crystal; symmetry; system; functional; calculated smallest valence-to-conduction band gap at the same k-point [eV]; measured
3R-CuRhO2; -; -; HSEsol; 2.999; -
wurtzite SiC; -; at 20 gigapascals; SCAN; 4.662; SiC (3C, F-43m) at ambient pressure: smallest direct gap 6.0 eV (298 K)
chalcopyrite LiGaTe2; -; at 2 gigapascals; HSE06@PBE; 2.749; LiGaTe2 (I-42d) at ambient pressure: band gap 2.41 eV
ScAlN2; P-4m2; (001) plane strained biaxially by -1.6%; r²SCAN+rVV10; 3.397; -